DFT results

LDA run on TaNbBi2 (Imm2) finished: heat of formation = 0.37 eV atom⁻¹
GGA-PBE run on Co4GaBi (P-6m2) finished: heat of formation = 0.29 eV atom⁻¹
PET-OMAD-S (machine-learned potential) run on HfMoN2 (C2/m) finished: heat of formation = -1.10 eV atom⁻¹
GGA-PBE run on cubic sodium magnesium fluoride finished: heat of formation = -3.13 eV atom⁻¹ [lab value: NaMgF3 (Pnma): formation enthalpy -1716 kJ/mol, or -3.557 eV/atom (298 K)]
LDA run on SnZnTe2 (P-6m2) finished: heat of formation = -0.08 eV atom⁻¹
r²SCAN run on IrRhCo2 (R-3m) (remark: doubtful: it includes the strain energy of another functional's geometry) finished: heat of formation = 0.05 eV atom⁻¹
GGA-PBEsol run on Zn2VAsO7 (C2/m) finished: heat of formation = -1.73 eV atom⁻¹
rVV10 run on PbCdSeTe (R3m) finished: heat of formation = -0.22 eV atom⁻¹
PBE+D3(BJ) run on CdSnO2 (P4mm) finished: heat of formation = -1.02 eV atom⁻¹
PET-OMat-S (machine-learned potential) run on PtSSe (P1) (remark: doubtful: it includes the strain energy of another functional's geometry) finished: heat of formation = -0.35 eV atom⁻¹
GGA-PBEsol run on NbV3O8 (C2/m) finished: heat of formation = -2.54 eV atom⁻¹
r²SCAN run on Tl2BrI (P4/mmm) finished: heat of formation = -0.94 eV atom⁻¹
PW91 run on NaScZn4P4 (P2/m) (remark: doubtful: it includes the strain energy of another functional's geometry) finished: heat of formation = -0.54 eV atom⁻¹
MACE-MPA-0 (machine-learned potential) run on InCu2GaO4 (P-3m1) finished: heat of formation = -1.33 eV atom⁻¹
r2SCAN+D3(BJ) run on TaNb3S7Te (Cm) finished: heat of formation = -1.17 eV atom⁻¹
LAK run on TiMoPt4 (F-43m) (remark: doubtful: it includes the strain energy of another functional's geometry) finished: heat of formation = -0.16 eV atom⁻¹
rVV10 run on ScB2N3 (Amm2) finished: heat of formation = -0.88 eV atom⁻¹
PET-OMat-S (machine-learned potential) run on HfAg3 (Pm-3m) finished: heat of formation = 0.20 eV atom⁻¹
optB86b-vdW run on eta-MgZn2 (P63/mmc) finished: heat of formation = -0.13 eV atom⁻¹ [lab value: formation enthalpy -32.7 kJ/mol, or -0.113 eV/atom (MgZn2 type (C14), 298 K)]
PBE+D3(BJ) run on TiSnS4 (P2/m) finished: heat of formation = -0.91 eV atom⁻¹
GGA-PBE run on Mn3Sn (P63/mmc) finished: heat of formation = 0.11 eV atom⁻¹
LDA run on stishovite (silica) finished: heat of formation = -3.16 eV atom⁻¹ [lab value: formation enthalpy -874.4 kJ/mol (stishovite, 298 K)]
GGA-PBE run on Nb4Hf2C3 (C2/m) finished: heat of formation = -0.58 eV atom⁻¹
GGA-PBE run on Pb2GeSi (R3m) finished: heat of formation = 0.34 eV atom⁻¹